Computed values

- MgIn2N2 (space group R-3m), interstitial H: the study of a defect in DD-RSH-CAM (with r2SCAN's lattice and size correction) DD-RSH-CAM formation energy of H_i⁺ at the VBM referenced to H2 gas -0.45 eV
- corundum-type Mg4Ta2O9 (space group P-3c1): HSE06 with spin-orbit coupling where it matters, over all directions effective mass of electrons 1.39 m0
- rock-salt tin telluride (space group Fm-3m, cubic): r2SCAN+rVV10 ΔHf -0.3 eV per atom [measured: formation enthalpy -59.4 kJ/mol]
- CaHf(BO3)2 (space group R-3, rhombohedral): r2SCAN+rVV10 elongation of the Wulff shape 1, equilibrium crystal shape (ECS) flatness 1.05, surface area fraction of the dominant form on the equilibrium crystal shape 63 %, area-weighted mean surface energy from the Wulff construction 1.03 J/m^2, E_f of a 5 nm nanoparticle -3.144 eV per atom, sphericity (Wulff construction) 0.906
- Zr5AuSb3(10-10) (space group P63/mcm, hexagonal): RPBE DFT-RPBE adsorption energy E_ads of H -1.02 eV
- Mn6AlSi (space group P4/mmm), neutral Mn vacancy: DFT (r2SCAN) total magnetic moment change ΔM upon vacancy formation 5.89 Bohr magnetons
- NiPdPtGe (space group Fmmm, orthorhombic): DFT (r2SCAN) cell volume per atom 14 A^3/atom
- Y4RhAl (space group F-43m, cubic): DFT (r2SCAN) shear modulus μ 32 GPa, modulus of elasticity 83 GPa
- Ir24O47 (space group Amm2, orthorhombic), no spin: DFT (r2SCAN) ΔHf -0.9 eV per atom
- ordered Ge0.5Si0.5S2 (space group I-4, tetragonal): G0W0@r2SCAN (with r2SCAN's spin-orbit coupling added) calculated spin-orbit-corrected G0W0 minimum direct gap 4.37 eV, smallest vertical gap minus band gap by single-shot GW including spin-orbit effects 0.30 eV
- ordered Hf1.5Zr0.5N (space group Pm, monoclinic): DFT (r2SCAN) cell volume per atom 16 A^3/atom
- Cu2ZnGeSe4 (copper zinc germanium selenide) (space group I-4, tetragonal), no spin: r2SCANh calculated E_gap 1.0 eV [measured: Cu2ZnGeSe4 (I-4): band gap 1.38 eV (powder, diffuse reflectance)]
- beta-ditantalum nitride(11-21): DFT (r2SCAN) γ_surf 2.4 J/m^2
- Ti4VSi3 (space group I4/mcm, tetragonal): r2SCAN+rVV10 ρ_calc 4.65 g/cm3, energy relative to competing phases 19 meV per atom, cohesive energy 5.68 eV per atom, Fermi-level density of states 0.66 per eV per atom
- Ba8LaRh7F40(010) (space group P-1, triclinic): DFT (r2SCAN) γ_surf 0.4 J/m^2
- YCu4Ge2 (space group P42/mnm, tetragonal): DFT (r2SCAN) ρ_calc 7.68 g/cm3, energy relative to competing phases 42 meV per atom, cohesive energy 4.27 eV per atom, Fermi-level density of states 0.39 per eV per atom